{"compound": "trigonal In2NAs", "space_group": "P3m1, #156", "method": "GGA-PBEsol", "remark": "doubtful", "avg. Fermi velocity vF [10⁵ m/s]": 3.355}
{"compound": "cubic perovskite ZrPbO3", "method": "AM05", "remark": "doubtful: it includes the strain energy of another functional's geometry", "relative energy E_rel (reference: Pnma structure) [meV per atom]": 36.64}
{"compound": "cubic perovskite CsHgF3", "space_group": "Pm-3m", "expt.": "volume = 19.09 Å³/atom (diffraction)", "method": "GGA-PBEsol", "mean atomic volume [Å³ per atom]": 19.2}
{"compound": "Ni", "space_group": "Fm-3m", "expt.": "shear modulus = 76 GPa (electroformed), Young's modulus = 199.5 GPa (293 K, unmagnetised, soft), C11 = 246.5 GPa (single crystal, 293 K, adiabatic)", "method": "GGA-PBEsol", "electronic DOS in a window of about ±0.2 eV centered on the Fermi energy [states/eV per atom]": 1.658, "avg. Fermi velocity vF [10⁵ m/s]": 2.850, "near-EF spin polarization [%]": -79.51, "VRH shear modulus G [GPa]": 107.2, "polycrystalline Young's modulus (Hill) [GPa]": 278.0, "C11 [GPa]": 317.1}
{"compound": "orthorhombic NiPtFe2", "space_group": "Pmmm, #47", "method": "EAM (force field)", "mean atomic volume [Å³ per atom]": 11.8}
{"compound": "Co3NiSi8", "space_group": "I4/mmm", "system": "+0.75% uniaxial strain along [110]", "method": "GGA-PBE", "mean atomic volume [Å³ per atom]": 12.9}
{"compound": "InBNSb", "space_group": "Cm", "system": "at 1 GPa", "method": "r2SCAN+rVV10", "electronic DOS in a window of about ±0.2 eV centered on the Fermi energy [states/eV per atom]": 0.300, "avg. Fermi velocity vF [10⁵ m/s]": 7.368}
{"compound": "2H-WSe2", "system": "-1% biaxial strain in the (0001) plane", "expt.": "WSe2 (P63/mmc): band gap = 1.2 eV (n-type)", "method": "PBE0", "calculated band gap [eV]": 2.04}
{"compound": "VMo3N4", "space_group": "P2/m", "system": "on the lattice of NbMo3N4", "method": "r²SCAN", "nearest-neighbor distance averaged over all atoms [Å]": 2.163, "mean distance between the vanadium site and the 6 closest atoms [Å]": 2.145}
{"compound": "tetragonal Hf2AlKO6", "space_group": "P4/mmm, #123", "method": "r²SCAN", "electron band mass [m₀]": 0.38}
{"compound": "příbramite (CuSbSe2)", "space_group": "Pnma, #62", "system": "-1.2% biaxial strain in the (010) plane", "method": "PET-MAD-S 1.6 (machine-learned potential)", "mean atomic volume [Å³ per atom]": 23.8}
{"compound": "trigonal ordered Ga0.625Al0.375Se", "space_group": "P3m1, #156", "system": "+1% biaxial strain in the (0001) plane", "method": "r2SCAN+D3(BJ)", "electron band mass [m₀]": 0.55}